* LaCuHf2N4 (Cmcm): DFT-HSE06 polycrystalline shear modulus in the Voigt-Reuss-Hill approximation 122.7 GPa, aggregate Young's modulus Y (VRH) 306.4 GPa, Poisson's ratio (Hill) 0.249, polycrystalline P-wave velocity 6.026 km/s, polycrystalline transverse sound velocity 3.484 km/s, Debye characteristic temperature from elastic data 494.2 K
* MgVO3 (Cmcm), In substituting for vanadium (In_V), 1 in 6: DFT-r2SCAN substitution energy E_sub 4.51 eV
* CaBe2Ge2-type SrPd2Sb2, (100) face, 6.9 Å film: MS-B86bl (remark: doubtful: it includes the strain energy of another functional's geometry) surface energy γ 0.74 J/m2
* Hf2NbAl (P4/mmm), neutral Al vacancy, 32-atom cell, from the pure elements: PET-MAD-S 1.6 (machine-learned potential) ΔE_f 3.29 eV
* B20 nickel monosilicide (P213): DFT (LDA) average DOS within approximately ±0.4 eV of the Fermi level 0.359 states/eV per atom
* CaMnF5 (C2/c), Cd substituting for Ca, 1 in 4: DFT-r2SCAN (remark: not the ground state) cell length a 8.980 Å, lattice parameter b 6.385 Å, lattice parameter c 7.829 Å, ⟨d⟩ from the doped site to its 7 NNs 2.308 Å, relative change in mean atomic volume -0.543 %
* LaPtAl (Pnma), (001) face, 15.6 Å film: DFT-r2SCAN workfunction 2.73 eV
* SnSb2Te4 (R-3m), Ta substituting for Sn, 1 in 4: DFT-HSE06 calculated gap between the highest occupied and lowest unoccupied levels 0.141 eV, cell spin magnetic moment 3 Bohr magnetons, highest spin magnetic moment among all atomic sites 1.796 Bohr magnetons
* zinc-blende magnesium telluride, Bi substituting for Mg (Bi_Mg), 1 in 16: DFT-PBEsol (remark: doubtful) cell spin magnetic moment 0.250 Bohr magnetons, highest spin magnetic moment among all atomic sites 0.079 Bohr magnetons
* KNa2Sb (Fm-3m), (110) face, 10.9 Å film: DFT-HSE06 E_vac − E_CBM 2.37 eV [experiment: KNa2Sb (Fm-3m): electron affinity = 1 eV]
* ordered Hf0.5Ti2.5N2O3 (Cm), Zr substituting for Ti (Zr_Ti) (site 2 of 5), 1 in 15: GW (G0W0@r2SCAN) calculated maximum gap around the Fermi energy 3.021 eV, calculated gap between the highest occupied and lowest unoccupied levels 3.021 eV
* WCo2Al (P4/mmm), (110) face, 3.8 Å film: DFT-PBEsol average DOS within approximately ±0.2 eV of the Fermi level 0.978 states/eV per atom
* In2Ga2Al2N3AsP2 (P1): r2SCAN-L average DOS within approximately ±0.4 eV of the Fermi level 0.102 states/eV per atom
* K3Rb2AuO2Te (P-4m2): DFT-r2SCAN effective mass of electrons 0.94 m_e
* CaNiGa2 (Cmcm): MACE-MPA-0 (machine-learned potential) cell volume per atom 18.1 Å³/atom [experiment: volume = 18.29 Å³/atom (293 K, diffraction)]
* θ-Al2Cu, Ta substituting for Cu (Ta_Cu), 12.5% Ta: DFT-r2SCAN cell length a 6.066 Å, lattice parameter c 4.891 Å, ⟨d⟩ from the doped site to its 10 NNs 2.657 Å, relative change in mean atomic volume 4.184 %
* grattarolaite (Fe3PO7), neutral P-on-Fe antisite defect (P_Fe), 33-atom cell, from the pure elements: DFT-PBEsol (remark: not the ground state) ΔE_f -3.43 eV
* VCoGe (Pnma), (100) face, 8.9 Å film: r2SCAN+rVV10 average DOS within approximately ±0.2 eV of the Fermi level 0.553 states/eV per atom
* RbNaS (P4/nmm): DFT-HSE06 cell volume per atom 28.0 Å³/atom [experiment: volume = 27.78 Å³/atom (diffraction)]
* ScNb2O6 (P21/c), (010) face, 7.1 Å film: DFT-PBEsol calculated energy band gap 0.00 eV
* CrSb3SeS7 (R3m): revTPSS (remark: doubtful: it includes the strain energy of another functional's geometry) enthalpy of formation -0.31 eV atom⁻¹
* TiCoAl2 (R3m), (11-20) face, 4.3 Å film: MACE-MPA-0 (machine-learned potential) surface energy γ 1.47 J/m2
* Al2BAs3 (Imm2), (010) surface, 11.4 Å film: LAK calculated energy band gap 1.00 eV
* MgSc2MnO6 (R-3), (11-20) face, 5.3 Å film: r2SCAN+rVV10 E_vac − E_CBM 4.59 eV